Simulation summary

We ran PBEsol+SOC on a sheet of WSSe (+1.6% biaxial strain in its plane) and found that its electron effective mass m* is 0.38 m_e.
When beta-tungsten diphosphide (-0.5% (100) biaxial strain) is calculated with PBE, the cell parameter a is 3.199 Å, the unit cell dimension b is 11.15 Å, the lattice parameter c is 4.978 Å, the mass per unit volume is 9.190 g/cm3, the average nearest-neighbor distance is 2.272 Å and the minimum distance from P to its nearest neighbors is 2.162 Å. Measurements on WP2 (Cmc21) find a = 3.165, b = 11.16, c = 4.973 Å (diffraction, on the paper's own axes). Measurements on unstrained WP2 (MoP2 type, Cmc21) find a density of 9.17 g/cm³.
We ran LDA on LaYScBiO6 (space group Pm) and found that its harmonic mean of the directional hole effective masses is 2.246 m_e.
We ran LDA on alpha-quartz SiO2 (space group P3221) (+2.4% biaxial strain in the (0001) plane, other dimensions held) and found that its calculated VBM–CBM gap is 5.32 eV. When unstrained SiO2 (hexagonal, P3121) is measured, the band gap is 8.9 eV (direct).
We ran rSCAN on a 2D slab of MoSnS2Se2 (remark: doubtful: it includes the strain energy of another functional's geometry) and found that its E_form is -0.43 eV atom⁻¹.
When monoclinic AlGaInP3 (space group No. 8) (uniaxial strain ∥ [010]: -0.5%) is calculated with PBEsol, the volume per atom is 21.8 A^3/atom.
When trigonal GeSSe (space group No. 156) is calculated with r²SCAN+rVV10, the polycrystalline shear modulus in the Voigt-Reuss-Hill approximation is 24.48 GPa, the VRH Young's modulus is 61.23 GPa, the elastic tensor component C11 is 151.9 GPa, the elastic tensor component C12 is 44.17 GPa and the elastic tensor component C13 is 10.98 GPa.
We ran PET-OMat-S (machine-learned potential) on orthorhombic CoRuMoTi (space group No. 47) and found that its volume per atom is 14.0 A^3/atom.
We ran PBE on hcp Ir (space group P63/mmc) (-1% biaxial strain in the (0001) plane) and found that its calculated VBM–CBM gap is 0.00 eV. In the lab, unstrained Ir (Fm-3m) shows a band gap of 0 eV (a metal, no gap).
When a 2D slab of ZrSnS2Se2 is calculated with HSE06 (remark: doubtful: the gap is so narrow that the bands may be crossed or inverted), the calculated minimum direct energy gap is 0.872 eV.
We ran r²SCAN+D3(BJ)-ATM on cubic boron antimonide and found that its calculated VBM–CBM gap is 0.85 eV.
We ran HSE06 on wurtzite ZnO (space group P63mc) and found that its calculated minimum direct energy gap is 2.496 eV. Experimentally, ZnO (P63mc) has a band gap of 3.2 eV (bulk).